Computed values

Within r2SCAN+D3(BJ)-ATM, a (110)-oriented surface of Mg-Sc-Pd compound MgSc<sub>3</sub>Pd<sub>2</sub> (P4/mmm, No. 123) (11.9 Å film) is found to have a vacuum work function of 3.66 eV.
Within AM05, a nickel dopant on a cobalt site in Y-Co-Zn compound Y<sub>2</sub>CoZn (Fm-3m, No. 225) (1 in 8) is found to have a D(E) averaged from about 0.4 eV below to about 0.4 eV above E<sub>F</sub> of 0.759 states/eV per atom.
A (11-20)-oriented surface of La-Ru-Co compound LaRuCo<sub>2</sub> (R3m, No. 160) (4.1 Å film) was studied in AM05, where its magnetization M equals 0.91 Bohr magnetons per atom.
Within GAM, a neutral gallium vacancy (site 2 of 5) in InGa<sub>5</sub>AlAs<sub>7</sub> (indium gallium aluminum arsenide) (R3m, No. 160) (42-atom cell) (remark: doubtful: the moment doesn't fit the electron count, so bands are partly filled on this k-mesh) is found to have a cell spin magnetic moment of 1.433 Bohr magnetons and a maximum local spin moment of 0.156 Bohr magnetons.
the Sc-Mn-Al compound Sc<sub>2</sub>Mn<sub>3</sub>Al (R-3m, No. 166) was studied in AM05 (remark: doubtful: it includes the strain energy of another functional's geometry), where its heat of formation equals -0.21 eV/atom.
Ta5Nb2MoC8 (Pm) was studied in r2SCAN+SOC (remark: doubtful: it includes the strain energy of another functional's geometry), where its heat of formation equals -0.28 eV/atom.
Within PBEsol, a neutral silicon vacancy in Na<sub>4</sub>BeAlSi<sub>4</sub>O<sub>12</sub>Cl (I-4, No. 82) (46-atom cell) is found to have a cell spin magnetic moment of 4 Bohr magnetons and a maximum local spin moment of 1.002 Bohr magnetons.
Within vdW-DF3-opt1, a tin dopant on a platinum site in antiperovskite Cr<sub>3</sub>PtN (25% Sn) (remark: not the ground state; doubtful) is found to have a D(E) averaged from about 0.4 eV below to about 0.4 eV above E<sub>F</sub> of 1.035 states/eV per atom.
Lu<sub>8</sub>O<sub>8</sub>H<sub>3</sub>F<sub>5</sub> (R3m, No. 160) was studied in HSE06, where its atomic volume equals 12.3 Å^3/atom.
A (100)-oriented surface of AgCd<sub>2</sub>AlS<sub>4</sub> (silver cadmium aluminum sulfide) (I-42m, No. 121) (14.3 Å film) was studied in r2SCAN+D3(BJ)-ATM, where its electron affinity equals 4.95 eV.
A (110)-oriented surface of Ta-Pt compound TaPt<sub>8</sub> (I4/mmm, No. 139) (11.8 Å film) was studied in BEEF-vdW (remark: doubtful: it includes the strain energy of another functional's geometry), where its surface energy equals 1.69 J/m².
Within PBEsol, the Mn-Sn compound Mn<sub>3</sub>Sn (P6<sub>3</sub>/mmc, No. 194) is found to have a D(E) averaged from about 0.4 eV below to about 0.4 eV above E<sub>F</sub> of 1.247 states/eV per atom, a spin polarization near the Fermi level of 31.64 % and a maximum local spin moment of 1.605 Bohr magnetons. In the lab, Mn3Sn (P63/mmc) shows an ordered moment of 3 μB (for Mn, by neutron diffraction).
Within HSE06, a (001)-oriented surface of Li-Au-Sn compound Li<sub>2</sub>AuSn<sub>2</sub> (I4<sub>1</sub>/amd, No. 141) (19.6 Å film) (remark: doubtful) is found to have a D(E) averaged from about 0.2 eV below to about 0.2 eV above E<sub>F</sub> of 0.316 states/eV per atom.
HfSn<sub>3</sub>O<sub>8</sub> (hafnium tin oxide) (P2, No. 3) was studied in r2SCAN, where its heat of formation equals -2.38 eV/atom.
A silver dopant on a magnesium site in Ca-Mg-Au compound Ca<sub>4</sub>MgAu (F-43m, No. 216) (1 in 4) was studied in r2SCAN, where its substitution energy equals -0.14 eV.
Within HSE06, a neutral chromium vacancy in Hf-W-Cr compound HfWCr<sub>4</sub> (F-43m, No. 216) (24-atom cell) is found to have a D(E) averaged from about 0.4 eV below to about 0.4 eV above E<sub>F</sub> of 0.517 states/eV per atom.
In (P4132) was studied in SevenNet-l3i5 (machine-learned potential), where its atomic volume equals 28.2 Å^3/atom. When In (I4/mmm) is measured, the volume is 26.02 Å³/atom (diffraction).
Within HSE06, a neutral aluminum vacancy (site 3 of 3) in Hf-Co-Al compound Hf<sub>2</sub>CoAl<sub>8</sub> (P4/mmm, No. 123) (33-atom cell, from the pure elements) (remark: doubtful: it includes the strain energy of another functional's geometry) is found to have a formation energy of 1.92 eV.
A two-dimensional (2D) nanosheet of TlGeF<sub>2</sub>Br (P2<sub>1</sub>/m, No. 11) (1 layer) was studied in HISS+SOC, where its ionization energy equals 6.64 eV.
Within rSCAN, cubic Mg<sub>2</sub>Ge(110) (9.0 Å film) (remark: doubtful: it includes the strain energy of another functional's geometry) is found to have a surface energy of 0.83 J/m².
Within PBEsol, the Co-Ni-Cu-Al compound CoNiCu<sub>3</sub>Al<sub>5</sub> (P4mm, No. 99) is found to have an atomic volume of 12.3 Å^3/atom.
A (11-20)-oriented surface of RbLaSe<sub>2</sub> (rubidium lanthanum selenide) (R-3m, No. 166) (13.2 Å film) was studied in r2SCAN, where its surface energy equals 0.59 J/m².
Within PBEsol, a selenium dopant on a sulfur site in rock salt YS (25% Se) is found to have a D(E) averaged from about 0.4 eV below to about 0.4 eV above E<sub>F</sub> of 0.431 states/eV per atom.
Within r2SCAN, KCaBrI<sub>2</sub>(100) (P2<sub>1</sub>/m, No. 11) (17.5 Å film) is found to have a ⟨d<sub>NN</sub>⟩ of 3.020 Å, a slab thickness between the outermost nuclei of 16.20 Å and a shortest interatomic distance of 2.765 Å.
the Fe-Co-Ni-Pt compound Fe<sub>6</sub>Co<sub>3</sub>Ni<sub>3</sub>Pt<sub>2</sub> (Amm2, No. 38) was studied in r2SCAN, where its magnetization M equals 1.88 Bohr magnetons per atom.
Ti2Se3 (P21/m) was studied in PBEsol (remark: without LO-TO splitting), where its ω<sub>max</sub>(Γ) equals 323 cm⁻¹.
the Co-Ni-Ga compound CoNi<sub>5</sub>Ga<sub>2</sub> (I4/mmm, No. 139) was studied in PBEsol, where its atomic volume equals 11.0 Å^3/atom.
Within PBEsol, a selenium dopant on a tellurium site in Zr<sub>6</sub>AlTe<sub>2</sub> (zirconium aluminum telluride) (P31m, No. 157) (1 in 6) is found to have a D(E) averaged from about 0.4 eV below to about 0.4 eV above E<sub>F</sub> of 0.741 states/eV per atom.
Within PET-OMat-S (machine-learned potential), a two-dimensional (2D) nanosheet of Hf<sub>2</sub>ZrTiSe<sub>8</sub> (hafnium zirconium titanium selenide) (P2/m, No. 10) (1 layer) (remark: doubtful: it includes the strain energy of another functional's geometry) is found to have a heat of formation of -1.28 eV/atom.
Within r2SCAN, a two-dimensional (2D) nanosheet of 1T-HfSe<sub>2</sub> (P-3m1, No. 164) (2 layers) is found to have a theoretical E<sub>g</sub> of 0.91 eV. Experiment gives bulk HfSe2 (1T octahedral layered, P-3m1) a band gap of 1.13 eV.
A sheet of BiSb2Te4 (R-3m) (2 layers) was studied in HSE06+D3(BJ), where its vacuum work function equals 4.31 eV.
An indium dopant on a cadmium site (site 2 of 3) in Cd<sub>3</sub>Zn<sub>3</sub>Se<sub>5</sub>Te (Cm, No. 8) (1 in 9) was studied in HSE06 (remark: doubtful: it includes the strain energy of another functional's geometry), where its substitution energy equals 1.31 eV.